nevskite (BiSe) by r²SCAN+rVV10 -> volume 30.1 Å³ per atom [measured: BiSe (Fm-3m): volume 26.87 Å³/atom (diffraction)]
CaCdPb (P$\bar{6}$2m, #189) by r2SCAN -> volume 27.7 Å³ per atom
AgBaScTe$_3$ (Cmcm, #63) by r2SCAN -> volume 31.0 Å³ per atom
MgBeS2 (I-42d) by HSE06 -> volume 18.1 Å³ per atom
WMo (P4/nmm) by r2SCAN -> volume 15.8 Å³ per atom
Ba$_3$Nb$_2$O$_7$ (I4/mmm, #139) by HSE06 -> volume 14.9 Å³ per atom
MnO$_4$Tl$_3$ (P6$_3$, #173) by r2SCAN -> volume 20.9 Å³ per atom
AlMoO$_3$ (C2/c, #15) by r²SCAN+U -> volume 12.4 Å³ per atom
Dy$_2$O$_2$Te (I4/mmm, #139) by HSE06 -> volume 19.0 Å³ per atom [measured: volume 19.09 Å³/atom (diffraction)]
Ag$_4$Al$_2$Zn$_3$ (P$\bar{1}$, #2) by r2SCAN -> volume 15.7 Å³ per atom
CCr$_2$Si$_2$Th (P4/mmm, #123) by r2SCAN -> volume 14.5 Å³ per atom
CuHgITe (Pmma, #51) by r2SCAN -> volume 31.8 Å³ per atom